formula & space group & case & functional & remark & result & experimental value \\
\hline
PbMn2S6 & No. 162 & - & r2SCAN-L & not the ground state & magnetic moment per atom 0.50 μ_B/atom & - \\
Pd7Pb & No. 225 & - & PET-OMat-S (machine-learned potential) & - & lowest ω_opt(Γ) (< 0 if imaginary) 71.35 cm⁻¹ & - \\
HfN & P-62m & +3% biaxial strain in the (0001) plane & DFT-PBEsol & - & near-Fermi-level density of states (DOS, window half-width ≈ 0.2 eV) 0.633 states/eV per atom; strain energy per atom 31.73 meV atom⁻¹; average in-plane stress (tensile positive) 13.69 GPa & - \\
HgCd2Te3 & No. 44 & - & DFT (LDA) & doubtful: it includes the strain energy of another functional's geometry & formation enthalpy -0.29 eV per atom & - \\
BaIrSn & P4/nmm & - & SOGGA & - & near-Fermi-level density of states (DOS, window half-width ≈ 0.2 eV) 0.668 states/eV per atom & - \\
Zr2Sn3S2Se8 & No. 156 & - & optB88-vdW & - & calculated electronic band gap 0.48 eV & - \\
AgAlO2 & No. 194 & shear strain of +4.5% between the [0001] and [11-20] directions & SOGGA11 & - & strain energy per atom 0.731 meV atom⁻¹; shearing stress (τ) 0.457 GPa & - \\
alpha-CF4 & - & at 4 GPa & MACE-MPA-0+D3(BJ) (machine-learned potential) & - & V/N 12.0 Å³/atom & CF4 (C2/c) at ambient pressure: volume = 13.28 Å³/atom (diffraction) \\
C2N2Te & No. 64 & - & r2SCAN+D3(BJ) & - & calculated electronic band gap 3.33 eV & - \\
Sn2Ge5Se3Te4 & Cm & +3% biaxial strain in the (100) plane & r2SCANh & doubtful & calculated electronic band gap 0.58 eV & - \\
Zr5Cu3 & P4/mmm & - & DFT-PBEsol & without LO-TO splitting & top zone-centre optical mode 211 cm⁻¹ & - \\
MgLa4Ag2Zn & R-3m & +0.5% uniaxial strain along [0001] & DFT-r2SCAN & - & near-Fermi-level density of states (DOS, window half-width ≈ 0.2 eV) 1.038 states/eV per atom; strain energy per atom 0.126 meV atom⁻¹; stress along the uniaxial loading direction (positive for tension) 0.320 GPa & - \\
Ga3Al3Sb2PAs3 & No. 8 & +3% uniaxial deformation along [100] & DFT-r2SCAN & - & calculated smallest direct gap 1.343 eV & - \\
Pb4Hg3S6Se & R3m & - & WC & - & mh* (harmonic average over directions) 0.874 mₑ & - \\
SrSnO3 & No. 74 & under uniaxial strain of +3.6% in the [010] direction, other dimensions fixed & DFT-PBEsol & - & electron band mass 0.35 mₑ & - \\
Mn5Ga2Sn & I-4m2 & - & DFT-HSE06 & not the ground state & magnetic moment per atom 0.00 μ_B/atom & - \\
Co8Sn & No. 139 & FM spin arrangement & MGGAC & - & magnetic moment per atom 1.49 μ_B/atom & - \\
Pb3CdSeTe3 & No. 8 & (001) plane strained biaxially by +2% & v2-sregTM & - & calculated smallest direct gap 1.010 eV & - \\
MoNi2Ag & No. 123 & - & AM05 & - & near-Fermi-level density of states (DOS, window half-width ≈ 0.2 eV) 0.703 states/eV per atom; average Fermi velocity 4.251 10⁵ m/s & - \\
NbMnAl & No. 194 & - & DFT-r2SCAN & doubtful & incompressibility 125 GPa & - \\
NiCo6Ag & P4/mmm & - & DFT-PBEsol & - & polycrystalline shear modulus in the Voigt-Reuss-Hill approximation 97.35 GPa; VRH Young's modulus 253.6 GPa; single-crystal elastic constant C11 290.1 GPa; single-crystal elastic constant C12 181.6 GPa; single-crystal elastic constant C13 171.2 GPa; single-crystal elastic constant C33 296.3 GPa & - \\
SnSSe & No. 186 & (0001) plane strained biaxially by +3% & PET-OMat-S+D3(BJ) (machine-learned potential) & - & V/N 24.7 Å³/atom & - \\
LaGdO3 & No. 13 & - & DFT-PBEsol & - & lowest ω_opt(Γ) (< 0 if imaginary) 53.10 cm⁻¹ & - \\
Au4Hf2Se5S & No. 6 & - & PET-OMat-S (machine-learned potential) & - & incompressibility 18 GPa & - \\
Hf2Si & No. 189 & - & DFT-HSE06 & - & formation enthalpy -0.73 eV per atom & Hf2Si (I4/mcm): formation enthalpy = -190 kJ/mol (298 K) \\
IrCo2RuSi4 & No. 47 & - & DFT-PBEsol & - & V/N 11.8 Å³/atom & - \\
Y2SiCrO8 & I-4 & at 6 GPa & mTASK & - & 50th-percentile optical transition energy 5.849 eV & - \\
Zr2Cr2CN3 & No. 44 & - & SevenNet-l3i5 (machine-learned potential) & - & formation enthalpy -0.71 eV per atom & - \\
TaRu2Al5 & I4/mmm & - & HISS & - & V/N 14.7 Å³/atom & - \\
stannite Cu2ZnSiTe4 & No. 121 & (001) plane strained biaxially by +1.6% & optB88-vdW & - & calculated electronic band gap 0.00 eV & unstrained Cu2ZnSiTe4 (stannite, I-42m): band gap = 1.47 eV (300 K, direct) \\
dimorphite (As4S3) & - & (001) plane strained biaxially by -0.5% & r2SCAN+D3(BJ) & - & mh* (harmonic average over directions) 2.279 mₑ & - \\
GaSbSe & No. 8 & at 1 GPa & r2SCAN+rVV10 & - & V/N 28.3 Å³/atom & - \\